Simulation summary

CaCN2 (space group R-3m); HSE06; theoretical widest gap near the Fermi level: 4.825 eV; theoretical gap between filled and empty levels: 4.825 eV
Ga2TeSe (space group P63mc), neutral V_Se center, 32-atom cell; TASK; theoretical widest gap near the Fermi level: 0.562 eV; theoretical gap between filled and empty levels: 0.562 eV [measured: GaTe0.5Se0.5 (alloy, monoclinic, C2/m): band gap 1.8 eV (nanostructure, photoluminescence)]
K2PtCl6-type rubidium hexachlorotitanate(IV), W_Ti center, 1 in 4; HSE06; theoretical widest gap near the Fermi level: 1.930 eV; theoretical gap between filled and empty levels: 1.439 eV; net spin moment of the cell: 2 μB; largest spin moment on one atom: 1.198 μB
nickel hexathiohypodiphosphate (space group C2/m), neutral Ni_S center (site 2 of 2), 30-atom cell; B3LYP; theoretical widest gap near the Fermi level: 2.348 eV; theoretical gap between filled and empty levels: 2.348 eV; net spin moment of the cell: 0.000 μB; largest spin moment on one atom: 1.428 μB [measured: undoped NiPS3 (monoclinic layered, C2/m): band gap 1.8 eV (single crystal, spectroscopic ellipsometry)]
silicon(IV) oxide (space group C2), neutral V_O center (site 4 of 5), 24-atom cell; revPBE; theoretical widest gap near the Fermi level: 4.798 eV; theoretical gap between filled and empty levels: 4.798 eV [measured: undoped SiO2 (α-quartz, P3121): band gap 8.9 eV]
K2Sb2Al2O7 (space group P-3m1), Pb_Sb center, 1 in 4; r2SCANh; theoretical widest gap near the Fermi level: 3.051 eV; theoretical gap between filled and empty levels: 1.218 eV; net spin moment of the cell: 1 μB; largest spin moment on one atom: 0.252 μB
Ge3Si3N8 (space group Pm), Sb_Si center (site 3 of 3), 1 in 6; PBEsol; theoretical widest gap near the Fermi level: 1.554 eV; theoretical gap between filled and empty levels: 0.000 eV
WMo3Se4Te4 (space group Pm), neutral V_Te center (site 3 of 4), 24-atom cell; r2SCAN+rVV10; theoretical widest gap near the Fermi level: 0.279 eV; theoretical gap between filled and empty levels: 0.279 eV
In3PAs2 (space group P3m1); HSE06; theoretical widest gap near the Fermi level: 0.723 eV; theoretical gap between filled and empty levels: 0.723 eV [measured: In3PAs2 (alloy, F-43m): band gap 0.7 eV (0 K, transmission edge and photoluminescence)]
SiGe (space group P3m1); LAK; theoretical widest gap near the Fermi level: 1.006 eV; theoretical gap between filled and empty levels: 1.006 eV [measured: Si0.5Ge0.5 (alloy, amorphous): optical gap 1.45 eV (film, hydrogenated a-Si,Ge:H, about 50 at.% Ge, glow discharge, Tauc plot)]
NaMgBO3 (space group C2/c), neutral Mg_Na center, 36-atom cell; SCAN; theoretical widest gap near the Fermi level: 4.126 eV; theoretical gap between filled and empty levels: 0.000 eV
K2TaNbO6 (space group P4mm), W_Ta center, 1 in 4; optB88-vdW; theoretical widest gap near the Fermi level: 1.571 eV; theoretical gap between filled and empty levels: 0.000 eV [measured: undoped KTa0.5Nb0.5O3 (alloy): band gap 3.6 eV]
GeSi2N4 (space group R3m), O_N center (site 4 of 4), 1 in 16; PBE+D3; theoretical widest gap near the Fermi level: 1.749 eV; theoretical gap between filled and empty levels: 0.000 eV
In4GaP5 (space group Cm); LDA; theoretical widest gap near the Fermi level: 0.465 eV; theoretical gap between filled and empty levels: 0.465 eV [measured: Ga0.2In0.8P (alloy, F-43m): band gap 1.54 eV (single crystal, 300 K, direct, absorption)]
YSc5N6 (space group P2/m), neutral V_N center (site 4 of 4), 24-atom cell; r2SCAN; theoretical widest gap near the Fermi level: 0.365 eV; theoretical gap between filled and empty levels: 0.000 eV
MgCd2ZnO4 (space group Pm), neutral Mg-on-Zn antisite, 32-atom cell; PBEsol; theoretical widest gap near the Fermi level: 0.621 eV; theoretical gap between filled and empty levels: 0.621 eV